Computed values

At the DFT (LDA) level, tin bismuth niobium oxide (Sn₂BiNbO₆) (R3) shows a hole effective mass (harmonic mean over directions) of 0.596 m_e.
At the DFT-r2SCAN level, Mo2Co (I4/mcm) shows a volume of 13.9 Å³/atom.
At the SCAN level, titanium tantalum zinc carbide (Ti₃TaZn₂C₂) (P3m1) shows a mean density of states in a window of roughly ±0.2 eV centred on EF of 0.541 states/eV per atom.
According to optPBE-vdW, Co₄Al₂Si₃Ge (Cm) has a volume of 12.8 Å³/atom.
At the HSE06+D3 level, C4H4O2 (P21) (at 1 GPa) shows a volume of 9.5 Å³/atom. In the lab, C4H4O2 (P21) at ambient pressure shows a volume of 10.63 Å³/atom (190 K, diffraction).
At the optB86b-vdW level, lithium lutetium nickel germanide (LiLuNiGe) (F4̄3m) shows a softest optical mode frequency at q = 0 (negative if unstable) of 159.0 cm-1.
According to DFT-PBEsol, molybdenum antimonide (Mo₃Sb₇) (Im3̄m) (uniaxially strained by -2% along [001]) has a volume of 21.6 Å³/atom.
At the rMS-RPBEl level, gold silver antimonide (Au₂AgSb) (P4/mmm) shows a mean magnitude of the group velocity on the Fermi surface of 9.643 10⁵ m/s.
At the DFT-r2SCAN level, MgSc₂Zr intermetallic (P4/mmm) shows a volume of 23.8 Å³/atom.
At the OFR2 level, titanium chromium antimonide (Ti₆CrSb₂) (Amm2) (uniaxially strained by -2% along [001]) shows a mean density of states in a window of roughly ±0.2 eV centred on EF of 0.968 states/eV per atom.
According to rev-vdW-DF2, CuNCO (P2₁/m) (+0.75% (001) biaxial strain) (remark: doubtful: it relaxed to a cell whose proportions differ from the given one's by over 8%) has a hole effective mass (harmonic mean over directions) of 1.705 m_e, an E_strain of 0.012 meV/atom and a mean biaxial stress (tension positive) of 0.144 GPa.
According to DFT (LDA), hexagonal bromide of Millon's base (remark: doubtful: it includes the strain energy of another functional's geometry) has an enthalpy of formation of 0.03 eV/atom. In the lab, Hg2NBr (phase not stated) shows a formation enthalpy of 15 kcal/mol.
According to SevenNet-l3i5 (machine-learned potential), hafnium titanium chloride (HfTiCl₆) (Fm3̄m) has a longitudinal sound speed in the polycrystalline material of 4.828 km/s, a polycrystalline transverse sound velocity of 2.601 km/s and a θD^el of 277.7 K.
At the DFT-r2SCAN level, Sc3Ag3VTe8 (R-3m) shows a volume of 27.7 Å³/atom.
According to DFT-HSE06, Mn2Zn5Ga (Pbam) has a calculated Eg of 0.00 eV.
At the DFT-PBEsol level, CrRu₂Rh₆ intermetallic (C2/m) shows a mean density of states in a window of roughly ±0.2 eV centred on EF of 1.101 states/eV per atom.
At the DFT-PBEsol level, Fe3CoPt4Ni4 (Pmm2) shows a lattice parameter along the a axis of 3.685 Å, a b lattice parameter of 3.696 Å, a c-axis lattice parameter of 10.90 Å, a ρ_calc of 13.89 g/cc, an average nearest-neighbour interatomic distance of 2.568 Å and a shortest Pt–neighbor distance in the first coordination shell of 2.553 Å.
According to HSE06+D3, Rn (P6₃/mmc) has a calculated Eg of 6.07 eV.
According to DFT-HSE06, orthorhombic tridymite (SiO2) (C2221) (+2% uniaxial strain along [100], other dimensions held) has a calculated smallest direct gap of 7.365 eV. When unstrained SiO2 (P42/mnm) is measured, the optical gap is 8.75 eV (single crystal, 290 K, optical absorption threshold).
According to DFT-r2SCAN, Co8Ag (I4/mmm) has a magnetic moment per atom of 1.58 μB per atom.
At the DFT-r2SCAN level, Ag2CoSnS4 (I-4) shows a lattice parameter along the a axis of 5.766 Å, a c-axis lattice parameter of 10.84 Å, a ρ_calc of 4.806 g/cc, an average nearest-neighbour interatomic distance of 2.365 Å, a shortest Co–neighbor distance in the first coordination shell of 2.278 Å and a longest Co–neighbour distance in the first coordination sphere of 2.278 Å.
According to PET-MAD-S 1.6 (machine-learned potential), Mg3P2O8 (Cmce) (+1% biaxial strain in the (001) plane) has an E_strain of 1.396 meV/atom and a mean biaxial stress (tension positive) of 2.198 GPa.
At the vdW-DF level, silicon monoselenide (SiSe) (F4̄3m) shows an enthalpy of formation of 0.32 eV/atom.
According to MACE-MPA-0 (machine-learned potential), Hf2ZnNi3Al2 (P3m1) has a volume of 15.0 Å³/atom.
According to DFT-PBEsol, lanthanum zinc oxide (La₃ZnO) (Pm3̄m) has a mean density of states in a window of roughly ±0.2 eV centred on EF of 0.697 states/eV per atom.
At the rev-vdW-DF2 level, W2Re2S5Te3 (P3m1) (-2% biaxial strain in the (0001) plane) shows a volume of 19.4 Å³/atom.
At the DFT-r2SCAN level, Pb₅Se₅O (C2/m) shows an enthalpy of formation of -0.51 eV/atom.
According to DFT-HSE06, LaPdCuZn (R3m) (-1.5% biaxial strain in the (0001) plane, other dimensions held) has a mean density of states in a window of roughly ±0.2 eV centred on EF of 0.465 states/eV per atom, a mean magnitude of the group velocity on the Fermi surface of 5.978 10⁵ m/s, an E_strain of 5.696 meV/atom and a mean biaxial stress (tension positive) of -2.995 GPa.
According to MACE-MPA-0 (machine-learned potential), Y3Co2Sn3 (C2/m) has a Hill-averaged shear modulus GH of 31.65 GPa, a Young's modulus E in the Hill approximation of 82.90 GPa, a VRH Poisson's ratio of 0.309, a longitudinal sound speed in the polycrystalline material of 4.092 km/s, a polycrystalline transverse sound velocity of 2.149 km/s and a θD^el of 253.7 K.
At the PET-MAD-S 1.6 (machine-learned potential) level, In3VO7 (R3m) shows a bulk modulus K of 103 GPa.
According to DFT-HSE06, La₄Pd₃Rh intermetallic (P1̄) (+2% (001) biaxial strain) has a calculated Eg of 0.00 eV.
According to DFT (LDA), AlB2-type yttrium diboride has a mean density of states in a window of roughly ±0.4 eV centred on EF of 0.357 states/eV per atom.